Calculated properties

PtNiAl3 (space group Cm), under -0.5% of biaxial strain in the (11-20) plane
functional: DFT-PBEsol
lattice constant a: 7.081 Å
lattice constant b: 4.122 Å
lattice constant c: 5.015 Å

InFe3O6 (space group R3), Mg substituting for In, 1 in 4
functional: DFT-PBEsol
lattice constant a: 5.080 Å
lattice constant c: 13.74 Å
mean distance from the doped site to its 6 nearest neighbours: 2.115 Å
change in volume per atom: -1.894 %

BeCo (space group Pm-3m)
functional: DFT-PBEsol
lattice constant a: 2.566 Å
density: 6.680 g/cm³
mean distance to the nearest neighbour: 2.222 Å
shortest distance between two atoms: 2.222 Å
observed: a = 2.61 Å (CsCl type, 298 K), density = 6.307 g/cm³ (X-ray density)

In2GaAlSb4 (space group Pmm2), Zn_Ga center, 1 in 4
functional: DFT-PBEsol
lattice constant a: 4.444 Å
lattice constant b: 8.927 Å
lattice constant c: 6.351 Å
mean distance from the doped site to its 4 nearest neighbours: 2.630 Å
change in volume per atom: -0.426 %

Pt2GeSi (space group Pm)
functional: DFT-PBEsol
lattice constant a: 5.682 Å
lattice constant b: 3.636 Å
lattice constant c: 12.04 Å

Heusler TiCo2Sn
functional: DFT-PBEsol
lattice constant a: 6.005 Å
density: 8.724 g/cm³
mean distance to the nearest neighbour: 2.600 Å
mean distance from Ti to its 8 nearest neighbours: 2.600 Å
observed: a = 6.077 Å (Heusler), density = 8.49 g/cm³ (AlCu2Mn type, X-ray density)

B3 TiC
functional: DFT (LDA)
lattice constant a: 4.652 Å

InGaAl2O6 (space group R3)
functional: DFT-PBEsol
lattice constant a: 5.035 Å
lattice constant c: 13.43 Å
density: 5.654 g/cm³
mean distance to the nearest neighbour: 1.922 Å
mean distance from Al to its 6 nearest neighbours: 1.942 Å

NaBa3Ru2O9 (space group P63/mmc)
functional: DFT-PBE
remark: not the ground state
lattice constant a: 5.911 Å
lattice constant c: 14.69 Å
observed: a = 5.873, c = 14.468 Å (293 K, diffraction)

HfZrC2 (space group P4/mmm)
functional: DFT-r2SCAN
lattice constant a: 3.305 Å
lattice constant c: 4.674 Å

TaSiC2 (space group P3m1), N substituting for C (next to 3 Si and 1 Ta), under +4.5% of biaxial strain in the (0001) plane (on the ordered crystal's own axes), 25% N
functional: DFT-PBE
lattice constant a: 3.365 Å
lattice constant c: 5.302 Å
mean distance from the doped site to its 4 nearest neighbours: 2.023 Å
change in volume per atom: -1.825 %

β-tin-type InSb (space group I-4m2)
functional: DFT-PBEsol
lattice constant a: 5.816 Å
lattice constant c: 3.166 Å
density: 7.338 g/cm³
mean distance to the nearest neighbour: 3.014 Å
shortest distance between two atoms: 3.014 Å
observed: InSb (zincblende, F-43m): density = 5.7751 g/cm³ (300 K)

MgSn2Br6 (space group P-31m)
functional: DFT-PBEsol
lattice constant a: 7.112 Å
lattice constant c: 6.294 Å

Mg2CdZn3O6 (space group R3)
functional: DFT-PBEsol
lattice constant a: 5.737 Å
lattice constant c: 15.71 Å

SbI3 (space group P-31m)
functional: PBE+D3(BJ)
lattice constant a: 7.372 Å
lattice constant c: 6.885 Å

BAlN2, (11-20) thin film, about 9 Å thick (on the ordered crystal's own axes)
functional: DFT-PBEsol
lattice constant a: 4.675 Å
lattice constant b: 4.942 Å
mean distance to the nearest neighbour: 1.594 Å
height between the outermost atoms: 7.429 Å

SnGe7 (space group R3m), Bi_Sn center, 1 in 4
functional: DFT-PBEsol
lattice constant a: 4.111 Å
lattice constant c: 40.50 Å
mean distance from the doped site to its 4 nearest neighbours: 2.711 Å
change in volume per atom: 1.359 %

RbCu4S3 (space group P4/mmm), P_S center (8-fold site), 1 in 12
functional: DFT-PBEsol
lattice constant a: 3.867 Å
lattice constant c: 9.264 Å
mean distance from the doped site to its 8 nearest neighbours: 2.323 Å
change in volume per atom: -0.016 %

Ge3N4 (space group I-43d), O_N center, 12.5% O
functional: DFT-PBEsol
lattice constant a: 6.885 Å
mean distance from the doped site to its 3 nearest neighbours: 1.929 Å
change in volume per atom: 3.430 %

Ba3CdF8 (space group Pm), K_Ba center (site 1 of 3), 1 in 6
functional: DFT-PBEsol
lattice constant a: 6.580 Å
lattice constant b: 3.964 Å
lattice constant c: 7.564 Å
mean distance from the doped site to its 9 nearest neighbours: 2.835 Å
change in volume per atom: -0.300 %

B-Ta2O5, N_O center (site 1 of 3), 10% N
functional: DFT-r2SCAN
lattice constant a: 13.01 Å
lattice constant b: 4.878 Å
lattice constant c: 5.549 Å
mean distance from the doped site to its 2 nearest neighbours: 1.985 Å
change in volume per atom: 1.646 %

KSb (space group P21/c)
functional: DFT-PBE
lattice constant a: 7.297 Å
lattice constant b: 7.094 Å
lattice constant c: 13.58 Å
density: 3.355 g/cm³
mean distance to the nearest neighbour: 3.239 Å
β of the conventional cell: 115.0 °
observed: a = 7.156, b = 6.917, c = 13.355 Å (diffraction, on the paper's own axes), density = 3.52 g/cm³ (X-ray)

Sn3S2Se4 (space group R3)
functional: PBE+D3(BJ)
lattice constant a: 6.551 Å
lattice constant c: 17.84 Å
density: 5.529 g/cm³
mean distance to the nearest neighbour: 2.654 Å
mean spacing of the layers: 5.948 Å

ZnO (space group P42/mnm), N_O center, under +3% of biaxial strain in the (001) plane, 1 in 16
functional: DFT-PBEsol
lattice constant a: 5.693 Å
lattice constant c: 3.121 Å
mean distance from the doped site to its 4 nearest neighbours: 1.936 Å
change in volume per atom: -0.478 %

MgZnTe2 (space group P-4m2)
functional: DFT-PBEsol
lattice constant a: 4.401 Å
lattice constant c: 6.324 Å

ThSc3As4 (space group Pm-3m)
functional: DFT-r2SCAN
lattice constant a: 5.679 Å

NbS (space group P-3m1)
functional: DFT-r2SCAN
lattice constant a: 3.296 Å
lattice constant c: 6.626 Å

TaNbRu6 (space group P4/mmm), Pd_Ru center (next to 8 Ru and 4 Ta), 1 in 24
functional: DFT-r2SCAN
lattice constant a: 3.880 Å
lattice constant c: 7.750 Å
mean distance from the doped site to its 12 nearest neighbours: 2.763 Å
change in volume per atom: 0.131 %

K4ZnAsP (space group R3m), Al_Zn center, 1 in 4
functional: DFT-PBEsol
lattice constant a: 5.660 Å
lattice constant c: 26.33 Å
mean distance from the doped site to its 2 nearest neighbours: 2.263 Å
change in volume per atom: 1.902 %

LaOI (space group P4/nmm)
functional: PBE+D3(BJ)
lattice constant a: 4.139 Å
lattice constant c: 8.984 Å
observed: a = 4.144, c = 9.126 Å

Ga3Al2P3As2 (space group Cm), Hg_Ga center (next to 3 As and 1 P), 11.1% Hg
functional: DFT-PBE
lattice constant a: 13.21 Å
lattice constant b: 3.938 Å
lattice constant c: 9.782 Å
mean distance from the doped site to its 4 nearest neighbours: 2.602 Å
change in volume per atom: 1.294 %

GaSe, two-dimensional structure
functional: DFT-PBE
lattice constant a: 3.819 Å
height between the outermost atoms: 4.836 Å